* indium(III) telluride, free-standing 2D crystal, on the lattice of Sb2Te3: PBEsol work function 5.42 eV
* rhombohedral ordered LiCl0.5I0.5 (No. 166), -3.6% biaxial strain in the (10-10) plane: LDA minimum optical phonon frequency ω_min at the Γ point (imaginary modes negative) 67.87 cm-1, direction-averaged optical dielectric constant 4.039
* trigonal Ge5Si (No. 164), -2% biaxial strain in the (0001) plane: r2SCANh calculated bandgap energy 0.70 eV
* rhombohedral GaAlO3 (No. 155), +1.5% biaxial strain in the (0001) plane: PBEsol strain along the (0001) plane normal -0.936 %
* GaAlAs2 (P3m1): LDA calculated bandgap energy 0.59 eV
* Bi2S3, sheet, -2% biaxial strain in its plane: WC electron affinity χ 5.34 eV
* rhombohedral ordered Sc0.5Al0.5N (No. 166): PBEsol incompressibility 233 GPa
* CaB6 (Pm-3m): AM05 G_VRH 84.16 GPa, Young's modulus (Voigt–Reuss–Hill average) 213.1 GPa, c11 438.6 GPa, c12 8.37 GPa, c44 39.45 GPa, Poisson's ratio from the Hill-averaged bulk and shear moduli 0.266; vs lab value: Young's modulus = 451 GPa (298 K)
* trigonal HfTeSe (No. 164), +2.25% shear strain between [1-100] and [11-20]: PBE D(E) averaged from about 0.4 eV below to about 0.4 eV above E_F 0.235 states/eV per atom
* CaMgPBr (R3m): PBE+D3 calculated bandgap energy 1.91 eV
* monoclinic Zn2NbAsO7 (No. 12): SevenNet-l3i5 (machine-learned potential) average volume per atom 13.4 Å³ per atom
* cubic perovskite lead metagermanate, -2% uniaxial strain along [001]: SCAN average volume per atom 11.2 Å³ per atom; vs lab value: unstrained PbGeO3 (R-3): volume = 17.08 Å³/atom (293 K, diffraction)
* monoclinic HgPBr (No. 8), +1.5% biaxial strain in the (001) plane: r2SCAN+rVV10 calculated bandgap energy 0.00 eV
* orthorhombic ordered Sn0.375Si0.625 (No. 25): B3LYP calculated bandgap energy 0.96 eV
* monoclinic ordered Ge2.5Si0.5N4 (No. 6): HSE06@PBE calculated smallest valence-to-conduction band gap at the same k-point 3.841 eV
* rhombohedral ordered Cd0.5Zn0.5S (No. 160): PBE G_VRH 22.61 GPa, Young's modulus (Voigt–Reuss–Hill average) 60.18 GPa, c11 92.08 GPa, c12 41.91 GPa, c13 39.20 GPa
* GeBi2Te4 (I-4m2): PBEsol average volume per atom 32.4 Å³ per atom; vs lab value: GeBi2Te4 (R-3m): volume = 29.61 Å³/atom (diffraction)
* AlB2-type hafnium diboride, at 4 GPa: PET-OMAD-S (machine-learned potential) average volume per atom 9.6 Å³ per atom; vs lab value: HfB2 (P6/mmm) at ambient pressure: volume = 9.90 Å³/atom (diffraction)
* AgPS2 (R-3): PBEsol harmonic mean of the directional hole effective masses 2.221 m0
* magnesium aluminate spinel: SCAN calculated smallest valence-to-conduction band gap at the same k-point 6.076 eV
* RbAlO2 (Fd-3m), +0.8% biaxial strain in the (001) plane: PBEsol average volume per atom 16.3 Å³ per atom; vs lab value: unstrained RbAlO2 (Fd-3m): volume = 15.47 Å³/atom (diffraction)
* monoclinic ordered Hf0.5Ti0.5O2 (No. 12), +6.75% shear strain between [010] and [001]: PET-MAD-S 1.6 (machine-learned potential) energy relative to the unstrained structure 7.956 meV/atom, tangential stress 3.034 GPa
* monoclinic Ga5BAs6 (No. 8): HSE03 calculated bandgap energy 0.94 eV
* rhombohedral Na2BiSbO6 (No. 146), +1% biaxial strain in the (0001) plane: PBE calculated bandgap energy 1.37 eV
* tetragonal Ba2ZrSnO6 (No. 123), +0.5% uniaxial strain along [100]: r2SCAN calculated smallest valence-to-conduction band gap at the same k-point 3.272 eV; vs lab value: unstrained BaZr0.5Sn0.5O3 (alloy, Pm-3m): band gap = 4.2 eV (UV-vis diffuse reflectance at room temperature)
* CoPtNi2Si4 (P21/m): PBE unit-cell edge length a 5.241 Å, b-axis length 3.381 Å, c 11.66 Å, ρ_calc 7.776 g/cc, average nearest-neighbor distance 2.315 Å, β (conventional cell) 90.20 °
* ordered Sn0.75Ge0.25S2, free-standing 2D crystal: PBEsol unit-cell edge length a 3.581 Å, b-axis length 12.41 Å, average nearest-neighbor distance 2.499 Å, distance between the outermost atomic planes 3.030 Å, shortest bond length from S to its first coordination sphere 2.405 Å, maximum first-shell S–neighbour separation r_max 2.577 Å
* orthorhombic LiMg14Ti (No. 38): PET-OMat-S (machine-learned potential) ΔH_f 0.05 eV per atom
* hexagonal silicon carbide (No. 187): RPBE average volume per atom 9.2 Å³ per atom; vs lab value: SiC (R3m): volume = 10.36 Å³/atom (diffraction)
* cubic PbCaZrRuO6 (No. 216): PBE ΔH_f -2.05 eV per atom
* rhombohedral Co3PtGeSi3 (No. 146): r2SCAN (remark: doubtful: it includes the strain energy of another functional's geometry) ΔH_f -0.30 eV per atom
* rhombohedral PbHg2I6 (No. 160): MACE-MPA-0+D3(BJ) (machine-learned potential) ΔH_f -0.69 eV per atom